Calculated properties

Li2Mg2AsP (space group P-4m2), 1 + 1 superlattice
functional: DFT (LDA)
conduction-band effective mass: 0.29 m₀

CH3Cl (space group Cmc21), at 6 GPa
functional: revM11
calculated smallest valence-to-conduction band gap at the same k-point: 13.53 eV

ScMnAsO (space group P4/nmm)
functional: rVV10
near-Fermi-level density of states (DOS, window half-width ≈ 0.2 eV): 0.383 states/eV per atom
spin polarisation in the vicinity of the Fermi level: -37.66 %
largest single-site spin moment (m$_{max}$): 1.737 μ_B

rhombohedral Ba2ScRuO6 (space group R-3m, No. 166), on the lattice of Ba2LaRuO6
functional: MGGAC
largest single-site spin moment (m$_{max}$): 2.164 μ_B
observed: unstrained Ba2ScRuO6 (Fm-3m): ordered moment = 2.04 μB (for Ru, 3 K, neutron powder diffraction)

indium nitride (InN), -2.4% [11$\bar{2}$0] uniaxial strain
functional: GFN1-xTB (tight binding)
remark: without LO-TO splitting
highest Γ-point phonon frequency: 435 cm-1
observed: InN (F-43m): highest zone-centre phonon = 457 cm⁻¹ (film, Raman scattering)

Cs5CuO2Te (space group P4/mmm)
functional: DFT-PBEsol
remark: doubtful
orientationally averaged effective hole mass (harmonic average): 2.177 m₀

nickel tungstate (NiWO$_4$) (space group P2/c)
functional: DFT-PBEsol
remark: not the ground state; without LO-TO splitting
highest Γ-point phonon frequency: 829 cm-1
observed: highest zone-centre phonon = 891 cm⁻¹ (wolframite, monoclinic, powder, Raman)

CaLaSi$_2$ (space group Pmc2$_1$)
functional: DFT-HSE06
ΔH$_f$: -0.7 eV per atom